DFT results

rev-vdW-DF2 gives Ge2BiGaTe5 [R3m, rhombohedral] (with the lattice vectors of Ge2BiSbTe5) a mean distance to the closest neighbouring atom of 2.936 Å and a mean distance between the gallium site and the 6 closest atoms of 2.981 Å.

DFT (PBE) predicts that Pd3Au3Sn2 [Pmm2, orthorhombic] ((001) plane strained biaxially by -2.4%) has a DOS near EF (about ±0.2 eV) of 0.420 states/eV per atom.

Measurements on Cu2O (Pn-3m) find a band gap of 2.17 eV (300 K, direct). PBE+D3 gives Cu2O [Pn-3m, cubic] a calculated minimum vertical band gap of 0.414 eV.

DFT-LDA gives Hf2SnSiO8 [I-4m2] (+3% biaxial strain in the (001) plane, other dimensions held) a hole effective mass (harmonic mean over directions) of 3.008 mₑ, a strain-induced change in total energy of 28.85 meV/atom and an average in-plane stress (σxx + σyy)/2 (tensile > 0) of 12.20 GPa.

When unstrained In2O3 (R-3c) is measured, the volume is 12.61 Å³/atom (diffraction). PET-OMat-S+D3(BJ) (machine-learned potential) gives rhombohedral In2O3 ((11-20) plane strained biaxially by +2%) a mean atomic volume of 13.3 Å³/atom.

PBE+D3(BJ) gives GaSbCl3I3 [P3, trigonal] a mean atomic volume of 33.0 Å³/atom.

DFT-LDA predicts that VSSe [P3m1, trigonal] (with the lattice vectors of NbSSe) has a DOS near EF (about ±0.4 eV) of 0.658 states/eV per atom, a spin polarization near EF of -16.04 % and a highest spin magnetic moment among all atomic sites of 0.710 Bohr magnetons.

PET-OMAD-S (machine-learned potential) predicts that L12 Ag3Au has a formation energy of -0.04 eV/atom.

PET-OMAD-S (machine-learned potential) gives YGa2N3 [P-3m1, trigonal] a compression modulus of 183 GPa.

In experiments on unstrained SiC (3C, F-43m), the smallest direct gap is 6.0 eV (298 K). GW (G₀W₀@PBE) predicts that 4H-SiC [P63mc, hexagonal] (applied [11-20]–[1-100] shear of +1.2%) has a calculated minimum vertical band gap of 4.239 eV.

DFT (PBEsol) gives ZnCdSi2O6 [Cm, monoclinic] ((010) plane strained biaxially by +0.75%) an average electron effective mass of 0.30 mₑ.

revPBE gives Ru3Pt [P-6m2, hexagonal] a DOS near EF (about ±0.2 eV) of 1.052 states/eV per atom.